According to DD-r2SCANH with spin-orbit coupling, orthorhombic ZrLa2S5 in Pnma (single point on the r2SCAN geometry) has a calculated minimum direct band gap of 2.07 eV. At the r2SCAN0 level, monoclinic Al4BaSe7 in Pc shows a calculated minimum direct band gap of 4.40 eV. At the HSE06+D3 level, Pb2Nb2O3(SeO3)4 in C2/c shows a calculated minimum direct band gap of 3.93 eV. According to r2SCANh, δ-yttrium sulfide has a calculated minimum direct band gap of 2.45 eV. Experimentally, it has a band gap of 2.58 eV (monoclinic). At the QSGW level, bromellite (beryllium oxide) (single point on the r2SCAN geometry) shows a calculated minimum direct band gap of 12.60 eV. Experiment gives it a band gap of 10.59 eV (ground-state structure, not zinc-blende; at Γ). At the r2SCAN+U level, monoclinic MoCeO4Cl in Pc shows a calculated minimum direct band gap of 1.29 eV. At the an optimally tuned hybrid with spin-orbit coupling level, tetragonal CuBaTeF in P4/nmm (single point on the r2SCAN geometry) shows a calculated minimum direct band gap of 2.20 eV. In experiments on it, the band gap is 2.3 eV. According to RPBE, monoclinic Bi4O9B2 in P21/c (remark: it relaxed far from the starting structure) has a calculated minimum direct band gap of 3.13 eV. Experiment gives it a band gap of 3.02 eV. According to hybrid DFT (HSE06), Na2Zn3(SeO3)4 in C2/c has a calculated minimum direct band gap of 5.31 eV. According to hybrid DFT (HSE06), Bi12GeO20 in I23 (on the r2SCAN structure) has a calculated minimum direct band gap of 3.97 eV. According to HSE06, corrected for spin-orbit coupling, NaCl-type barium telluride has a calculated minimum direct band gap of 2.44 eV. According to LC-ωPBE, α-germanium selenide (after r2SCAN+rVV10 structural relaxation) has a calculated minimum direct band gap of 5.43 eV. As measured, it has a smallest direct gap of 1.15 eV (single crystal, room-temperature absorption). At the an optimally tuned hybrid level, tetragonal magnesium fluoride (single point on the r2SCAN geometry) shows a calculated minimum direct band gap of 13.31 eV. In experiments on MgF2 (P42/mnm), the optical gap is 11.8 eV (single crystal). According to PBE0, orthorhombic GaYBa2Te5 in Cmc21 (after r2SCAN+rVV10 structural relaxation) has a calculated minimum direct band gap of 1.70 eV. Measurements on it find a band gap of 1.08 eV (powder, diffuse reflectance). At the HSE06, corrected for spin-orbit coupling level, monoclinic BiCsGeS4 in P21/c shows a calculated minimum direct band gap of 2.58 eV. According to hybrid DFT (HSE06), vacancy-ordered double perovskite cesium tin(IV) iodide (after r2SCAN+rVV10 structural relaxation) has a calculated minimum direct band gap of 0.77 eV. According to DFT (LDA), Ag8GeS6 in Pna21 (remark: it relaxed far from the starting structure) has a calculated minimum direct band gap of 0.52 eV. As measured, Ag8GeS6 (Pna21) has a band gap of 1.4 eV (single crystal). At the DD-r2SCANH with spin-orbit coupling level, zircon-type yttrium arsenate (single point on the r2SCAN geometry) shows a calculated minimum direct band gap of 7.78 eV. At the DD-r2SCANH level, diamond cubic Si in Fd-3m (on the r2SCAN structure) shows a calculated minimum direct band gap of 3.17 eV. As measured, it has a smallest direct gap of 3.5 eV (approximate value). According to PBE0, NaCl-type lithium bromide has a calculated minimum direct band gap of 6.90 eV. Experiment gives LiBr (Fm-3m) a band gap of 7.9 eV. According to PBE0, monoclinic sodium antimony disulfide in C2/c (single point on the r2SCAN geometry) has a calculated minimum direct band gap of 2.21 eV. Experiment gives NaSbS2 (alloy, Fm-3m) a smallest direct gap of 2.0 eV (film, optical absorption). At the PBE0 level, orthorhombic FeLa4Sb2Se10 in Pbcm (after r2SCAN+rVV10 structural relaxation) shows a calculated minimum direct band gap of 2.41 eV. At the mTASK level, monoclinic Cu3KS2 in C2/m (single point on the r2SCAN geometry) shows a calculated minimum direct band gap of 1.72 eV. Experimentally, it has a band gap of 1.46 eV (powder, UV-vis absorption). According to r2SCAN0, La2Zr2O7 in Fd-3m has a calculated minimum direct band gap of 6.80 eV. According to PBE0, hexagonal perovskite Ta4Ba5O15 (single point on the r2SCAN geometry) has a calculated minimum direct band gap of 5.32 eV. According to BEEF-vdW, cubic silicon tetraiodide in Pa-3 has a calculated minimum direct band gap of 2.80 eV. According to DFT-PBEsol, PbSiO3 in P2/c has a calculated minimum direct band gap of 3.07 eV. According to DFT (r2SCAN), monoclinic NaAsS2 in P21/c has a calculated minimum direct band gap of 1.55 eV. Experiment gives NaAsS2 (P21/c) a band gap of 2.23 eV. At the HSE06+D3 level, sulvanite Cu3NbSe4 in P-43m shows a calculated minimum direct band gap of 2.72 eV. Experiment gives it a smallest direct gap of 2.45 eV (powder, optical absorption). According to evGW0, orthorhombic PdSe2 in Pbca (on the r2SCAN structure) has a calculated minimum direct band gap of 1.48 eV. According to PBE0, calcite calcium carbonate in R-3c has a calculated minimum direct band gap of 8.15 eV. According to LC-ωPBE, trigonal CsTa3O12Se2 in P-3m1 (single point on the r2SCAN geometry) has a calculated minimum direct band gap of 9.66 eV.